## Nb2PtPd3 [Pmm2, no. 25], +1.5% isotropic strain within the (100) plane
r²SCAN results
unit-cell edge length a: 2.788 Å
b: 3.998 Å
c: 8.572 Å
density: 12.17 g cm⁻³
mean NN distance: 2.788 Å
minimum distance from Pt to its nearest neighbors: 2.788 Å

## Pt3Au [Pm-3m, no. 221]
GGA-PBEsol results
unit-cell edge length a: 3.956 Å
density: 20.99 g cm⁻³
mean NN distance: 2.797 Å

## In4AlN4Sb [R3m, no. 160], +1% isotropic strain within the (0001) plane
r²SCAN results
unit-cell edge length a: 3.414 Å
c: 52.98 Å
density: 6.187 g cm⁻³
mean NN distance: 2.154 Å
minimum distance from Al to its nearest neighbors: 1.861 Å
maximum distance from Al to its first-shell neighbors: 2.037 Å

## TiCu3Al8 [C222, no. 21], at 12 gigapascals
r²SCAN results
unit-cell edge length a: 4.835 Å
b: 8.636 Å
c: 8.056 Å
density: 4.485 g cm⁻³
mean NN distance: 2.469 Å
minimum distance from Ti to its nearest neighbors: 2.418 Å

## SrCu2Si2 [I4/mmm], at 16 GPa
GGA-PBEsol results
unit-cell edge length a: 3.961 Å
c: 9.472 Å
density: 6.052 g cm⁻³
mean NN distance: 2.461 Å
mean Sr-site bond distance (CN = 16): 3.060 Å

## B11 TiAu
r²SCAN results
unit-cell edge length a: 3.327 Å
c: 6.091 Å
density: 12.06 g cm⁻³
mean NN distance: 2.722 Å
minimum distance from Ti to its nearest neighbors: 2.722 Å
maximum distance from Ti to its first-shell neighbors: 3.327 Å
observed: a = 3.33 Å (TiCu type (B11), room-temperature phase)

## In3Ga5Se5S3 [P3m1], -1.5% biaxial strain in the (0001) plane
r2SCAN+D3(BJ) results
unit-cell edge length a: 3.734 Å
c: 32.61 Å
density: 4.994 g cm⁻³
mean NN distance: 2.464 Å
minimum distance from In to its nearest neighbors: 2.490 Å
maximum distance from In to its first-shell neighbors: 2.783 Å

## ordered Hf0.5Zr0.5Si2C3 [Cm, no. 8], +2% isotropic strain within the (001) plane
HSE results
unit-cell edge length a: 5.677 Å
b: 10.08 Å
c: 5.454 Å
density: 5.137 g cm⁻³
mean NN distance: 1.939 Å
minimum distance from Hf to its nearest neighbors: 2.117 Å

## Hf3Co2Ni2Si5 [Pmm2, no. 25]
r²SCAN results
unit-cell edge length a: 3.960 Å
b: 8.051 Å
c: 5.710 Å
density: 8.312 g cm⁻³
mean NN distance: 2.376 Å
minimum distance from Si to its nearest neighbors: 2.296 Å

## ordered Mo0.75W0.25O3 [Cm, no. 8]
r2SCAN+rVV10 results
unit-cell edge length a: 7.732 Å
b: 7.406 Å
c: 7.205 Å
density: 5.610 g cm⁻³
mean NN distance: 1.767 Å
β angle of the conventional unit cell: 107.8 degrees

## Ba2MnVO6 [Fm-3m, no. 225], at 10 gigapascals
r²SCAN results
remark: doubtful
unit-cell edge length a: 7.702 Å
density: 6.928 g cm⁻³
mean NN distance: 2.085 Å
mean V-site bond distance (CN = 6): 1.925 Å

## NaH6PO6 [P212121, no. 19], at 7.5 gigapascals
r²SCAN results
unit-cell edge length a: 5.734 Å
b: 6.805 Å
density: 2.375 g cm⁻³
mean NN distance: 1.181 Å
minimum distance from Na to its nearest neighbors: 2.199 Å
maximum distance from Na to its first-shell neighbors: 2.286 Å
observed: NaH6PO6 (P212121) at ambient pressure: density = 1.91 g/cm³ (given as specific gravity); NaH6PO6 (P212121): a = 6.606, b = 7.275, c = 11.384 Å (diffraction, on the paper's own axes)